r2SCAN meta-GGA predicts that SrCeN2 (I41/amd) has a heat of formation of -1.4 eV/atom.

DFT (PBEsol) gives Li4SnO4 (C2/m) a mean atomic volume of 10 Å3/atom.

rev-vdW-DF2 predicts that TlCl₂ (#88) has a heat of formation of -0.9 eV/atom.

r2SCANh gives tetragonal zirconia a theoretical band-gap energy of 5.5 eV. As measured, it has a band gap of 5.8 eV (tetragonal).

r2SCAN meta-GGA predicts that CsAuHg (P213) has a total magnetic moment per atom of 0.0 μB per atom.

DFT (PBE) predicts that LiCrAs (#129) has a total magnetic moment per atom of 0.0 μB per atom.

r2SCAN meta-GGA predicts that K₉Rh₂O₉ (#1) has a heat of formation of -1.3 eV/atom.

HSEsol gives LiBiSe₂ (#164) a mean atomic volume of 24 Å3/atom.

r2SCAN+rVV10 predicts that CrVO4-type aluminum phosphate has a bulk modulus K of 140 GPa. As measured, it has a bulk modulus of 118 GPa.

HSE06 hybrid DFT predicts that CsAuTeO₅ (#12) has a theoretical band-gap energy of 4.1 eV.

r2SCAN meta-GGA gives CsAg₂TeCl (#107) a D_calc of 5.37 g/cm3 and a cohesive energy of 2.83 eV/atom.

r2SCAN+U predicts that Ce2YbHfO6 (P21/c) has a total magnetic moment per atom of 0.2 μB per atom.